First-principles data

formula; space group; case; method; volume per atom [Å3/atom]; measured
triclinic Al4TeSeS2; P1; -; HSE06+D3; 25.6; -
trigonal Al3Cu10Ni; P3m1; -; EAM (force field); 12.7; -
tetragonal Bi3S3O2; I4/mmm; -; DFT (LDA); 20.1; volume 20.31 Å³/atom (diffraction)
rhombohedral Zn5Hg2S5Se2; R3m; -; DFT (PBEsol); 21.8; -
orthorhombic TiZr2Ge6; C222; -; DFT (r2SCAN); 17.4; -
monoclinic AuP3O8; C2/m; -; SCAN+rVV10; 12.4; -
tetragonal Al2Mn; P4/mmm; parallel spins; DFT (PBEsol); 15.5; -
hexagonal FeB; P-6m2; -; DFT (PBEsol); 7.9; FeB (Pnma): volume 8.23 Å³/atom (300 K, diffraction)
orthorhombic NiRu5W2; Amm2; (001) plane strained biaxially by +2%; PET-MAD-S 1.6 (machine-learned potential); 14.0; -
Hf6AlGaN2; Amm2; -; DFT (PBEsol); 16.2; -
triclinic Na2BaGeSSe3; P1; -; DFT (r2SCAN); 27.0; -
orthorhombic GaZn3Ir2Fe4Ru2Ti4; Fmm2; at p = 6 GPa; DFT (r2SCAN); 13.1; -
monoclinic Pd5Si; C2/m; -; SevenNet-l3i5 (machine-learned potential); 15.0; -
tetragonal AlMn; P4/mmm; [001] axis strained uniaxially by -2.25%; DFT (LDA); 12.2; -
orthorhombic C5H3At2N; Fmm2; -; BEEF-vdW; 20.2; -
trigonal Sn5SiGe6; P3m1; (0001) plane strained biaxially by -3%; DFT (r2SCAN); 26.2; -